Sn23Fe6 [Fm-3m, No. 225] / r²SCAN / largest atomic magnetic moment 2.50 Bohr magnetons / net magnetization 0.00 T / abs((N_↑ − N_↓)/(N_↑ + N_↓)) at E_F 0.00 % / ferromagnetic stabilization energy relative to the lowest competing magnetic order -49 meV per magnetic atom
ScNbO4 [C2/c] / HSE06 / computed electronic band gap 4.99 eV [experiment: ScNbO4 (P2/c): optical gap 4.8 eV (from a fit with excitons, not a Tauc plot, at room temperature, by diffuse reflectance, on a powder)]
Pb3Na2S4(3 1 -2) surface [C2/m, No. 12] / r2SCAN+rVV10 / surface formation energy 0.28 J m⁻²
InLa3Ge [Fmm2, No. 42] / r²SCAN / largest atomic magnetic moment 0.26 Bohr magnetons / net magnetization 0.06 T / abs((N_↑ − N_↓)/(N_↑ + N_↓)) at E_F 30 %